DFT results

HfBBr in R3m
functional: r2SCAN+rVV10
volume per atom: 16 A^3/atom

D022 tantalum trialuminide
functional: r2SCAN
volume per atom: 16 A^3/atom
experimental value: volume 15.75 Å³/atom (293 K, diffraction)

C40 NbSi2 in P6222
functional: r2SCAN
volume per atom: 15 A^3/atom
experimental value: volume 14.60 Å³/atom (diffraction)

InOCl2 in C2/m
functional: rev-vdW-DF2
volume per atom: 28 A^3/atom

CaPt2 in P6_3/mmc
functional: r2SCAN
volume per atom: 19 A^3/atom

CaPbBr4 in Pnc2
functional: rev-vdW-DF2
volume per atom: 35 A^3/atom

Si2AsPCl2 in Pm
functional: r2SCAN+D4
volume per atom: 24 A^3/atom

Sr2P2Se6 in P21/c
functional: r2SCAN+rVV10
volume per atom: 27 A^3/atom
experimental value: volume 26.68 Å³/atom (diffraction)

In4Sn in R-3m
functional: r2SCAN+rVV10
volume per atom: 26 A^3/atom

NiCu5Al6 in P-3m1
functional: r2SCAN
volume per atom: 13 A^3/atom

CuZn3RhO5 in P3m1
functional: r2SCAN
volume per atom: 12 A^3/atom

BaCaAl2Si2 in P-6m2
functional: r2SCAN
volume per atom: 25 A^3/atom

TiTcSi4 in Cmmm
functional: r2SCAN
volume per atom: 13 A^3/atom

CaAl2O4 in P21
functional: r2SCAN
volume per atom: 13 A^3/atom
experimental value: CaAl2O4 (P21/c): volume 12.76 Å³/atom (diffraction)

NaAuTe in Cmcm
functional: r2SCAN+rVV10
volume per atom: 28 A^3/atom
experimental value: NaAuTe (P63/mmc): volume 25.54 Å³/atom (diffraction)

Li3TbBi2 in P-3m1
functional: r2SCAN
volume per atom: 23 A^3/atom
experimental value: volume 22.48 Å³/atom (200 K, diffraction)

Ag3SBr3Cl in C2, without spin polarization
functional: r2SCAN+rVV10
volume per atom: 24 A^3/atom

Zr3Nb2BeSi3 in P6_3/mcm
functional: r2SCAN
volume per atom: 17 A^3/atom

Cd(N3)2 in R-3m
functional: r2SCAN
volume per atom: 14 A^3/atom

KLiBe2F6 in I4
functional: r2SCAN+rVV10
volume per atom: 14 A^3/atom

LiCa2IO6 in R-3
functional: r2SCAN
volume per atom: 12 A^3/atom

Zn2NCl in Pna2_1
functional: r2SCAN+rVV10
volume per atom: 16 A^3/atom

PbBrCl3 in C2/m
functional: r2SCAN+rVV10
volume per atom: 29 A^3/atom

Ti4NbN5 in R-3m
functional: r2SCAN
volume per atom: 10 A^3/atom